First-principles data

formula & space group & system & functional & remark & result & lab value \\
\hline
Ca2AsI & R-3m & - & PET-MAD-S 1.6 (machine-learned potential) & - & volume 31.1 Å³/atom & volume = 31.10 Å³/atom (diffraction) \\
PtNiAl3 & P3m1 & under biaxial strain of -0.5% in the (11-20) plane & PET-OMat-S (machine-learned potential) & - & energy relative to the unstrained cell 0.643 meV/atom; mean in-plane stress, positive in tension -1.377 GPa & - \\
AgVF6 & P42nm & - & PBE+U & - & lattice constant a 5.327 Å; lattice constant c 9.806 Å & - \\
Sr3Ti2SnO9 & P4/mmm & under biaxial strain of +3% in the (001) plane & DFT-PBE & - & volume 13.4 Å³/atom & - \\
cubic K2SiF6 & Fm-3m & under biaxial strain of +3% in the (001) plane & PET-OMat-S (machine-learned potential) & - & volume 16.1 Å³/atom & unstrained K2SiF6 (Fm-3m): volume = 14.99 Å³/atom (diffraction) \\
Sr2PbTiO6 & P4mm & - & DFT-PBEsol & doubtful & lattice constant c 9.082 Å & - \\
LaScF6 & P-3m1 & - & WC & - & volume 14.7 Å³/atom & - \\
AlPO4 & P21 & under biaxial strain of -1.5% in the (010) plane & MACE-MPA-0 (machine-learned potential) & - & energy relative to the unstrained cell 1.257 meV/atom; mean in-plane stress, positive in tension -0.831 GPa & - \\
antiperovskite Ca3PbO & Pm-3m & uniaxially strained by +1% along [110] & DFT-r2SCAN & - & volume 22.9 Å³/atom & unstrained Ca3PbO (Pm-3m): volume = 22.77 Å³/atom (diffraction) \\
Sb2SeTe2 & - & sheet, both in-plane lattice constants changed by +0.5% & DFT-PBE & doubtful & electron affinity 4.29 eV & - \\
HfTi2N3 & Immm & +2.4% uniaxial strain along [100] & PET-OMat-S (machine-learned potential) & - & energy relative to the unstrained cell 6.409 meV/atom; uniaxial stress, positive in tension 8.288 GPa & - \\
ordered MoSe1.5Te0.5 & P3m1 & under biaxial strain of +0.75% in the (0001) plane & PBE+D3(BJ) & doubtful & static dielectric constant 16.4 & - \\
W2Mo2S3Te5 & Pm & - & rev-vdW-DF2 & - & shortest distance from Te to its first shell of neighbours 2.703 Å; longest distance from Te to its first shell of neighbours 2.751 Å & - \\
Cs2LiMnC6N6 & Fm-3m & -3% uniaxial strain along [110] & SevenNet-0 (machine-learned potential) & - & energy relative to the unstrained cell 0.355 meV/atom; uniaxial stress, positive in tension -0.253 GPa & - \\
ZnHfO3 & R3c & - & DFT-PBEsol & - & static dielectric constant 27.6 & - \\
PdPtSe4O10 & P-1 & - & rVV10 & - & lattice constant a 5.762 Å; lattice constant b 6.721 Å; lattice constant c 7.074 Å; density 5.436 g/cm³; mean distance to the nearest neighbour 1.788 Å; shortest distance from Pd to its first shell of neighbours 2.062 Å & - \\
InGa4Sb5 & R3m & - & DFT (LDA) & - & volume 29.0 Å³/atom & - \\
Li2BiNbO6 & P4/m & - & SevenNet-l3i5 (machine-learned potential) & - & bulk modulus 115 GPa & - \\
NbVSe4 & Cmmm & - & DFT (LDA) & not the ground state & density of states within about 0.2 eV of the Fermi level 0.856 states/eV per atom; spin polarisation near the Fermi level 38.07 %; largest spin moment on one atom 1.120 μB & - \\
Mg4CuS5 & I4/mmm & - & DFT-PBEsol & - & density 3.193 g/cm³; mean distance to the nearest neighbour 2.504 Å; lattice constant a 3.617 Å; lattice constant c 25.52 Å; mean distance from the S site to its 6 nearest neighbours 2.556 Å & - \\
Fe2PCl & - & sheet, +1% uniaxial strain along the shortest lattice vector, other dimensions fixed & DFT-PBEsol & doubtful & mean distance to the nearest neighbour 2.292 Å; shortest distance from Fe to its first shell of neighbours 2.261 Å & - \\
LaTi2TaO8 & I-4m2 & - & SevenNet-l3i5 (machine-learned potential) & without LO-TO splitting & highest zone-center phonon frequency 845 cm-1 & - \\
InGaO3 II & - & - & DFT-HSE06 & - & calculated band gap 3.24 eV & InGaO3 (β-Ga2O3 type, C2/m): band gap = 3.3 eV (approximate) \\
InGaAl2N4 & P3m1 & - & PET-OMAD-S (machine-learned potential) & without LO-TO splitting & highest zone-center phonon frequency 793 cm-1 & - \\